Crystal  Symmetry  System  Theory  Remark  Result  observed
ordered ScTa0.5Nb0.5RuFe  P4mm, tetragonal  (1,1) superlattice  DFT (PBE)  doubtful: it includes the strain energy of another functional's geometry  E_form -0.4 eV/atom  -
CoPdNi2Ge2Si2  Pm, monoclinic  (2,2) superlattice  vdW-DF-C09  -  density of states within about 0.4 eV of the Fermi energy 0.308 states/eV per atom  -
Li3PSe2S2  P-42m, tetragonal  (2,2) superlattice  DFT (PBE)  -  me* 1.28 m0  -
zirconium disulfide  -  2D slab, parallel-stacked bilayer with S directly above non-interfacial S  hybrid DFT (HSE06)  -  conduction band minimum below the vacuum level 5.2 eV  -
CeYCu4Si2Ge2  P4mm  1 + 1 superlattice  DFT (r2SCAN)  -  net magnetic moment μ 0.1 μB/atom  -
ZrN  P63/mmc  -  rev-vdW-DF2  -  density of states within about 0.4 eV of the Fermi energy 0.370 states/eV per atom  -
iron(II) bromide  -  2D slab, 2L, θ = 180°, Br aligned over a deeper Br atom  r²SCAN+rVV10  -  cell parameter a 3.700 angstrom; ⟨dNN⟩ 2.605 angstrom; out-of-plane distance between the outermost atoms 9.246 angstrom; interlayer separation d (center to center) 6.264 angstrom  -
ordered In0.5Ga0.5P0.5As0.5  Pmm2, orthorhombic  (3,3) superlattice  PET-OMAD-S (machine-learned potential)  -  bulk modulus B0 64 GPa  -
intermetallic LiAg3  I4/mmm, tetragonal  -  TPSS  -  calculated bandgap 0.0 eV  -
TiSSe  -  2D slab  rev-vdW-DF2  doubtful  E_vac − EF 5.6 eV  -
hafnium silicate  Cmmm, orthorhombic  -  SevenNet-l3i5 (machine-learned potential)  -  E_form -2.9 eV/atom  HfSiO4 (I41/amd): formation enthalpy = -2050 kJ/mol (powder, 298 K, drop solution calorimetry)
lead(II) bromide  -  2D slab  r²SCAN+rVV10  doubtful: it includes the strain energy of another functional's geometry  E_form -1.2 eV/atom  -
ordered ZnS0.5Se0.25Te0.25  Pm, monoclinic  -  PET-MAD-S 1.6 (machine-learned potential)  -  Voigt–Reuss–Hill shear modulus 29.13 GPa; Hill-averaged Young's modulus 75.67 GPa; VRH Poisson's ratio 0.299; longitudinal wave speed cL in a polycrystal 4.547 km/s; shear sound speed (polycrystalline) 2.435 km/s; Debye temperature derived from elastic moduli 286.8 K  -
GeSb2STe3  -  2D slab, bilayer, 180° twist, Te on top of Te  HSEsol  doubtful: the step to a band edge, which was taken from another method's bands, may not hold here  E_vac − EF 4.4 eV  -
intermetallic Ru2Ni  P-3m1, trigonal  -  DFT (LDA)  -  density of states within about 0.4 eV of the Fermi energy 1.292 states/eV per atom  -
In2Al2PNSb2  P3m1, trigonal  (2,2) superlattice  DFT (PBEsol)  -  density of states within about 0.4 eV of the Fermi energy 0.141 states/eV per atom  -
SrBaHfSnO6  P4/mmm, tetragonal  (2,2) superlattice  DFT (LDA)  -  hole conductivity effective mass (directional harmonic mean) 1.329 m0  -
platinum disulfide  -  2D slab, 2L, parallel, top-layer S over bottom-layer Pt  DFT (LDA)  -  conduction band minimum below the vacuum level 5.0 eV  -
HfZrO4  Pc  -  SevenNet-l3i5 (machine-learned potential)  -  volume per atom 12 Å³ per atom  -
ordered W0.5Mo0.5SeS  P-6m2, hexagonal  (2,2) superlattice  PBE+D3(BJ)  -  me* 0.64 m0  -
tin disulfide  -  2D slab, bilayer, one layer rotated by 180°, S directly above Sn  hybrid DFT (HSE06)  -  ionisation energy 7.3 eV  -
intermetallic Co2NiPtCu4  P4mm, tetragonal  (1,1) superlattice  DFT (PBE)  -  density of states within about 0.4 eV of the Fermi energy 0.840 states/eV per atom; spin polarization around the Fermi energy -54.58 %; largest local spin magnetic moment μ_spin 1.705 μB  -
vanadium chromium molybdenum nitride VCrMo2N4  P-3m1, trigonal  (2,2) superlattice  MACE-MPA-0 (machine-learned potential)  -  E_form -0.6 eV/atom  -
ordered Zn0.5Cd0.5TiCSe  Pmm2, orthorhombic  (1,1) superlattice  DFT (PBE)  -  density of states within about 0.4 eV of the Fermi energy 0.162 states/eV per atom  -